1. stannite-type Cu2SiTe4Zn, temperature: 300: derived from AMSET without the carriers' screening of phonons (r²SCAN's bands fitted to HSE06's, with spin-orbit coupling), and from the phonons' Boltzmann equation (r²SCAN) figure of merit zT at 600 K and optimal hole doping, with κl scaled from its 300 K value 0.37
2. O7Ru2Sr2 [Cmc21]: r²SCAN largest atomic magnetic moment 1.30 Bohr magnetons, Js 0.00 T, energy of the lowest non-ferromagnetic order relative to the ferromagnetic state -129 meV per magnetic atom
3. AsPd5Sc [P4/mmm]: r²SCAN electrical resistivity of a square nanowire 8 nm wide at 300 K (r2SCAN) 48.0 micro-ohm cm
4. Lu3InO6 [R-3], (11-23) surface: r²SCAN surface energy per unit area 1.4 J m⁻²
5. AlLa3 [Pm-3m]: isotropic Eliashberg theory in PBEsol superconducting critical temperature Tc from the isotropic Eliashberg equations 10.4 K; vs measured: superconducting temperature = 6.06 K (roughly, by heat capacity, on a single crystal)
6. 4H-BaRuO3 [P63/mmc]: r²SCAN volume per atom 14 Å³/atom; vs measured: BaRuO3 (R-3m): volume = 13.78 Å³/atom (diffraction)
7. AgBa2O4Sc [P4/mmm], (110) surface: r²SCAN surface energy per unit area 0.8 J m⁻²
8. Se3Te3 [R3], (10-11) surface: r²SCAN+rVV10 (remark: may be polar) surface energy per unit area 0.3 J m⁻²
9. CuGe3Si [P-3m1]: SCAN E_form 0.0 eV per atom
10. BHf2O8P [I-4m2], temperature: 300, grain: 20, mass of: B, mass: 31.0: Boltzmann equation in r²SCAN, with B's mass set to 31 coherence fraction κC/(κP + κC) at 300 K from r2SCAN BTE calculations with one element's mass modified 2.00 %, four-phonon scattering fraction for heat-carrying modes at 300 K from the Boltzmann transport equation with r2SCAN and an altered atomic mass for one element 3.0 %, mean free path Λ50 at which the normalized cumulative κ_lat reaches 0.5 (r²SCAN BTE, one element's mass modified, T = 300 K) 90.3 nm, κL along a at 300 K (BTE, r2SCAN, one element's mass modified) 15.97 W/m-K, phonon thermal conductivity along the b axis at T = 300 K from r²SCAN Boltzmann transport calculations with the mass of one atomic species modified 15.97 W/m-K, c-axis lattice thermal conductivity at 300 K from the Boltzmann transport equation in r2SCAN with the atomic mass of one element altered 18.23 W/m-K
11. MoSeTe [Pbca]: HSE06 volume per atom 26 Å³/atom
12. MgGaAlO4 [P4122]: r²SCAN ρ 4.55 g/cm3, formation energy with respect to competing phases -16 meV/atom, cohesive energy (E_coh) 5.63 eV per atom
13. CdMgS2 [P3m1]: HSE06 calculated lowest direct bandgap 2.60 eV
14. AlAs3AuCdLi3 [C2221], (301) surface: r²SCAN surface energy per unit area 0.6 J m⁻²
15. B5BeTi3 [Cmcm]: r²SCAN E_form -0.9 eV per atom
16. CuSe8Ta4 [F-43m]: r²SCAN+rVV10 ρ 8.56 g/cm3, formation energy with respect to competing phases 49 meV/atom, cohesive energy (E_coh) 5.32 eV per atom, DOS at EF 0.48 per eV per atom
17. Al2C2Hf3Ta [P3m1]: r²SCAN net magnetization 0.0 μB/atom
18. Al2S3 [I41/amd]: r²SCAN high-frequency dielectric constant ε∞ (r2SCAN) 5.51
19. CaN2O2Y3 [P3m1]: r²SCAN bulk modulus K 68 GPa
20. As5In7S3 [Cm], temperature: 300, grain: 50: Boltzmann equation in PET-MAD, on a structure that the potential relaxed and DFT didn't mean LTC in 50 nm grains at 300 K from Boltzmann transport calculations using a machine-learned force field 2.11 W/m-K
21. Ba4O4Sc [I4/m]: PBEsol net magnetization 0.0 μB/atom
22. Cs2I4O11 [P21]: HSEsol net magnetization 0.0 μB/atom
23. ScSbO4 [P21212]: r²SCAN bulk modulus K 188 GPa
24. Ce2O2Se [I4/mmm]: r²SCAN largest atomic magnetic moment 0.91 Bohr magnetons, Js 0.24 T, energy of the lowest non-ferromagnetic order relative to the ferromagnetic state 2 meV per magnetic atom